Calculated properties

Q: What does r2SCAN+D3(BJ) give for orthorhombic BiF6NO2 (Cmmm, no. 65) (at a pressure of 1.5 GPa) (remark: without LO-TO splitting)?
A: The highest Γ-point phonon frequency is 2454 1/cm.

Task: estimate the DFT (LDA) result for trigonal BCTa2 (P-3m1, no. 164) (lattice parameters set to Ta2CN values).
Answer: theoretical energy gap 0.00 eV

Q: What does mBJ give for Mg2HfTiN4 (P2/m)?
A: The theoretical energy gap is 1.48 eV.

Task: estimate the HSE06+D3 result for rhombohedral AlBrFI (R3m, no. 160).
Answer: theoretical energy gap 1.81 eV

Task: estimate the PET-OMAD-S (machine-learned potential) result for rhombohedral ordered AlAs0.4Sb0.6 (R-3m, no. 166) (-2% biaxial strain parallel to (11-20)).
Answer: lowest zone-center optical phonon frequency (negative if imaginary) 51.50 1/cm

Task: estimate the DFT (LDA) result for trigonal HfSn2Te6 (P-3m1, no. 164) (+2% biaxial strain parallel to (0001)).
Answer: DOS within ~0.2 eV of EF 0.382 states/eV per atom

Q: What does HSE12s give for tetragonal ordered Hf0.5Zr0.5GeAs (P4mm, no. 99)?
A: The atomic volume is 18.5 Å^3/atom.

Q: What does TASK give for tetragonal AgRbSe (P4/nmm, no. 129) (remark: doubtful)?
A: The hole effective mass (harmonic mean over directions) is 0.968 mₑ.

Q: What does PBEsol0 give for rhombohedral CdInPS (R3m, no. 160) (uniaxially strained by +2.4% along [0001])?
A: The theoretical Eg (direct) is 1.925 eV.

Task: estimate the BEEF-vdW result for monoclinic BiSSbTe2 (C2/m, no. 12) (remark: doubtful: the gap is so narrow that the bands may be inverted).
Answer: hole effective mass (harmonic mean over directions) 0.166 mₑ

Q: What does PET-MAD-S 1.6 (machine-learned potential) give for perovskite AlCTi3?
A: The lowest zone-center optical phonon frequency (negative if imaginary) is 243.1 1/cm.

Q: What does r2SCAN+D4 give for tetragonal Ga2SSi (I-42d, no. 122) (remark: without LO-TO splitting)?
A: The highest Γ-point phonon frequency is 417 1/cm.

Task: estimate the PET-OMat-S (machine-learned potential) result for Ba2AuBi (Fm-3m) (remark: without LO-TO splitting).
Answer: highest Γ-point phonon frequency 81 1/cm

Q: What does MS0 give for TiTa2Mo (F-43m)?
A: The theoretical energy gap is 0.00 eV.

Task: estimate the LDA (VWN) result for RbBiS2 (R-3m).
Answer: theoretical energy gap 1.26 eV
Experiment gives RbBiS2 (R-3m) a band gap of 1.36 eV (300 K, thermal gap).

Q: What does rVV10 give for SnPb2O4 (P1)?
A: The atomic volume is 18.4 Å^3/atom.